Computed values

With PET-OMat-S (machine-learned potential), we obtain for Ga4NPSb2 in R3m a bulk modulus of 56 GPa.
Experimentally, TaN (P6/mmm) has a volume of 11.28 Å³/atom (diffraction). With DFT (PBE), we obtain for delta-TaN a volume of 10.8 Å³/atom.
With optB88-vdW, we obtain for SrC2N2Te2 in C2/c a mean electron mass of 1.05 m_e.
With DFT (PBEsol), we obtain for B5P3As2 in R3m (-3% uniaxial strain along [0001]) an energy relative to the unstrained cell of 13.80 meV/atom and a uniaxial stress, positive in tension of -12.00 GPa.
With r2SCAN meta-GGA, we obtain for Mn3PO7 in R3m a density of states within about 0.4 eV of the Fermi level of 0.292 states/eV per atom, a spin polarisation near the Fermi level of 100 % and a largest spin moment on one atom of 3.259 μB.
As measured, unstrained Ni2P (P-62m) has a band gap of 0 eV (metallic, no gap). Calculations on Ni2P in P-62m (-3.6% uniaxial strain along [0001]) with r2SCAN meta-GGA yield a calculated band gap of 0.00 eV.
Calculations on 6H-SiC in P63mc (started as P63mc) with PET-MAD-S 1.6 (machine-learned potential) (remark: doubtful: it includes the strain energy of another functional's geometry) yield an energy relative to the R3m structure of -869.2 meV/atom.
Experimentally, GaAs (F-43m) has a volume of 22.59 Å³/atom (diffraction). With DFT (PBEsol), we obtain for wurtzite GaAs in P6_3mc a volume of 22.7 Å³/atom.
Experiment gives LuIn3 (Pm-3m) a Debye temperature of 151 K (AuCu3 type, single crystal, Bloch-Grüneisen fit to resistivity). With DFT (PBEsol), we obtain for LuIn3 in Pm-3m a Poisson's ratio (Hill average) of 0.303, a longitudinal speed of sound in a polycrystal of 3.305 km/s, a transverse speed of sound in a polycrystal of 1.756 km/s and an elastic Debye temperature of 204.9 K.
Calculations on InGa2AlO6 in R3 with DFT-LDA yield a volume of 9.9 Å³/atom.
With r2SCAN meta-GGA, we obtain for orthorhombic Ba2LaCu3O7 (-3% biaxial strain in the (001) plane) a density of states within about 0.4 eV of the Fermi level of 0.242 states/eV per atom and a mean in-plane stress, positive in tension of -9.581 GPa.
Calculations on TiMoAl4 in Amm2 (+2% biaxial strain in the (010) plane) with DFT (PBEsol) yield a lattice constant a of 4.031 Å, a lattice constant b of 3.766 Å, a lattice constant c of 12.24 Å, a density of 4.500 g/cm³, a mean distance to the nearest neighbour of 2.674 Å and a shortest distance from Al to its first shell of neighbours of 2.649 Å.
Calculations on KNaSe in P4/nmm with r2SCAN meta-GGA yield a calculated smallest direct gap of 2.669 eV.
Calculations on Cd6S5Se in P3m1 with PBE+D3(BJ) yield a mean electron mass of 0.11 m_e.
Calculations on Hf2P3I3 in Pm with PBE+D3(BJ) yield an energy of formation of -0.63 eV/atom.
With HSE06 hybrid DFT, we obtain for NaLaZr2O6 in Fm-3m a calculated band gap of 4.37 eV.
With DFT (PBEsol), we obtain for InBSb2 in P3m1 (at 6 GPa) a density of 6.992 g/cm³, a mean distance to the nearest neighbour of 2.361 Å, a shortest distance from Sb to its first shell of neighbours of 2.154 Å, a longest distance from Sb to its first shell of neighbours of 2.223 Å and a change in volume of -13.05 %.
Calculations on Cd5SeTe4 in C2/m with DFT (PBE) yield a density of 6.926 g/cm³, a mean distance to the nearest neighbour of 2.937 Å, a lattice constant a of 14.27 Å, a lattice constant b of 4.231 Å, a lattice constant c of 10.53 Å and a β of the conventional cell of 119.7 °.
Calculations on Hf3TiO8 in P-4m2 with DFT (PBE) yield an energy of formation of -3.34 eV/atom.
Calculations on GaAl2AsSb2 in Imm2 (at 6 GPa) with DFT-LDA yield a volume of 24.1 Å³/atom.
Calculations on VMn5As4 in Cmc2_1 with DFT (PBE) yield a volume of 14.6 Å³/atom.
Calculations on IrNi7Ge2Si6 in Pm with MACE-MPA-0 (machine-learned potential) yield a shear modulus (Hill average) of 69.83 GPa and a Young's modulus (Hill average) of 182.7 GPa.
Calculations on MgCdS2 in I-42d with MACE-MPA-0 (machine-learned potential) yield an elastic constant C44 of 26.62 GPa.
Calculations on Ga3P2As in P3m1 (-0.8% biaxial strain in the (0001) plane) with CHGNet 0.3.0+D3(BJ) (machine-learned potential) yield a volume of 20.7 Å³/atom.